Crystal	Space group	System	Theory	Result	experiment
beta-silicon nitride	P63/m	neutral Va_Si defect, 28-atom cell	r2SCAN meta-GGA	net spin magnetic moment per cell 3.999 μB	-
HfSiC2	P3m1	P_C defect (next to 1 Hf and 3 Si), 16.7% P	r2SCAN meta-GGA	lattice constant a 3.417 Å; length of lattice vector c 5.599 Å; doped-site bond distance d_avg, averaged over the 4 nearest neighbours 2.477 Å; ΔV_atom/V_atom 8.119 %	-
silica (SiO2)	Pna21	-	PET-OMat-S+D3(BJ) (machine-learned potential)	V/N 14.4 Å3/atom	SiO2 (P3221): volume 12.57 Å³/atom (diffraction)
ordered Ga0.8Al0.2P(100) surface	I-4m2	5.8 Å film	DFT (PBEsol)	calculated energy band gap 0.31 eV	-